DFT results

Q: What does HSEsol+SOC give for Bi-IV (Cmce) (-2.25% biaxial strain in the (010) plane, other dimensions held)?
A: The computed E_gap is 0.0 eV.
In experiments on Bi (phase not stated), the band gap is 0.8 eV (monolayer, planar honeycomb bonded to SiC(0001), topologically nontrivial gap).

Q: What does PBE0 give for PbAg₂SiO₄ (I4̄) (at 12 GPa)?
A: The computed smallest valence-to-conduction band gap at the same k-point is 3.263 eV.

Q: What does DFT-LDA give for HgBaKSb (P4̄3m) (remark: doubtful: it includes the strain energy of another functional's geometry)?
A: The enthalpy of formation is -0.6 eV atom⁻¹.

Task: estimate the DFT (PBEsol) result for PbZn3Te4 (I-42m).
Answer: lowest ω_opt(Γ) (< 0 if imaginary) 28.32 1/cm

Task: estimate the DFT (r2SCAN) result for Ca2Au2AsSb (P3m1) (+3% biaxial strain in the (0001) plane).
Answer: density of states N(E) averaged over approximately EF ± 0.2 eV 0.068 states/eV per atom and mean biaxial stress (tension positive) 5.249 GPa

Q: What does r2SCAN+D3(BJ) give for ZrMo3S5Te3 (P3m1)?
A: The volume is 21 A^3/atom.

Task: estimate the MACE-MPA-0 (machine-learned potential) result for chalcopyrite CuAlSe2 (I-42d) (-1.5% biaxial strain in the (100) plane).
Answer: volume 22 A^3/atom
Experiment gives unstrained CuAlSe2 (I-42d) a volume of 21.54 Å³/atom (diffraction).

Task: estimate the DFT-LDA result for NaAgF3 (Pm-3m) (remark: doubtful: it includes the strain energy of another functional's geometry).
Answer: enthalpy of formation -1.8 eV atom⁻¹

Task: estimate the DFT (PBEsol) result for AlGa₄BP₆ (P3m1).
Answer: volume 19 A^3/atom

Q: What does SOGGA give for AlAu₂Zr (P6₃/mmc) (-2.4% biaxial strain in the (0001) plane, other dimensions held)?
A: The density of states N(E) averaged over approximately EF ± 0.2 eV is 0.496 states/eV per atom, the strain energy Es is 25.44 meV/atom and the mean biaxial stress (tension positive) is -10.00 GPa.

Q: What does LAK give for AlIr₃ (I4/mcm) (at 5 GPa)?
A: The computed E_gap is 0.0 eV.

Task: estimate the vdW-DF-C09 result for Sc₆PSb₅ (C2/m) (on the lattice of Sc6PAs5).
Answer: computed E_gap 0.0 eV

Q: What does hybrid DFT (HSE06) give for AuNiAg₂ (P4/mmm)?
A: The computed E_gap is 0.0 eV.

Q: What does MS-PBEl give for Y4As3Bi (Cmmm) (remark: doubtful: it includes the strain energy of another functional's geometry)?
A: The enthalpy of formation is -1.4 eV atom⁻¹.

Q: What does DFT-LDA give for L12 InNi₃ (no spin) (remark: doubtful: it includes the strain energy of another functional's geometry)?
A: The energy with respect to the ferromagnetically initialized state is -0.40 meV per Ni atom.

Q: What does DFT (PBEsol) give for NiRh₂Ru₇ (P3m1) (-1.5% biaxial strain in the (0001) plane)?
A: The volume is 13 A^3/atom.

Q: What does DFT (PBEsol) give for Al₂Ga₄As₃Sb₃ (P3m1)?
A: The enthalpy of formation is -0.2 eV atom⁻¹.

Q: What does v2-sregTM give for Cu₂Co₅Ru (P6̄m2)?
A: The total magnetic moment per atom is 1.1 μ_B/atom.

Task: estimate the PBE0 result for Pt₂SnZrSe₈ (P1).
Answer: computed E_gap 1.7 eV

Q: What does WC give for Pt₅ScAs (P4/mmm) (on the lattice of ScPt5P)?
A: The computed E_gap is 0.0 eV.

Q: What does rVV10 give for C8H6S2 (P21/c) (+1.2% shear strain between [001] and [010])?
A: The computed smallest valence-to-conduction band gap at the same k-point is 2.495 eV.

Task: estimate the rVV10 result for C28H24N2O4S4 (P-1) (at 1 GPa) (remark: doubtful: the cell isn't fully relaxed; without LO-TO splitting).
Answer: highest Γ-point phonon frequency 3161 1/cm

Q: What does HSE06+D3(BJ) give for monoclinic CBr₄ (at 8 GPa)?
A: The computed smallest valence-to-conduction band gap at the same k-point is 3.487 eV and the mh* (harmonic average over directions) is 0.833 m₀.

Task: estimate the DFT (PBEsol) result for an isolated sheet of ReOsO₆ (+0.8% biaxial strain in its plane) (remark: doubtful).
Answer: E_vac − EF 6.1 eV

Task: estimate the r2SCAN+D3(BJ) result for Zr₃S₄Te₂ (P3m1) (at 3 GPa).
Answer: computed E_gap 0.0 eV

Q: What does BEEF-vdW give for Co₂Ni (Fd3̄m)?
A: The enthalpy of formation is 0.2 eV atom⁻¹.

Task: estimate the PET-MAD-S 1.6 (machine-learned potential) result for CuIrNb₂Ti₂ (P4/mmm).
Answer: volume 16 A^3/atom

Q: What does DFT-LDA give for HfMnIrGe (F-43m) (on the lattice of TiMnIrGe)?
A: The maximum local spin moment is 0.000 Bohr magnetons, the Poisson's ratio (Voigt–Reuss–Hill average) is 0.346, the speed of sound (longitudinal, polycrystalline) is 5.721 km/s, the transverse elastic wave velocity in the polycrystal is 2.778 km/s and the elastic Debye temperature θD is 397.4 K.

Task: estimate the optB88-vdW result for Pb₂PtLaSi (I4mm) (+1.2% uniaxial strain along [110]).
Answer: density of states N(E) averaged over approximately EF ± 0.2 eV 0.389 states/eV per atom, strain energy Es 0.595 meV/atom and uniaxial stress (tension positive) 0.563 GPa

Task: estimate the DFT (r2SCAN) result for LiS8 (Cm).
Answer: density 2.202 g/cm3, average nearest-neighbour interatomic distance 1.964 Å, lattice parameter a 10.26 Å, length of lattice vector b 7.798 Å, unit-cell parameter c 6.203 Å and ∠(a, c) of the conventional cell 126.8 °

Q: What does DFT-LDA give for SnWS₂Se₂ (R3m) (at 1.5 GPa)?
A: The density of states N(E) averaged over approximately EF ± 0.2 eV is 0.219 states/eV per atom.

Task: estimate the rVV10 result for C₄H₃BrN₂ (P2₁/c) (at 2 GPa).
Answer: lowest ω_opt(Γ) (< 0 if imaginary) 29.46 1/cm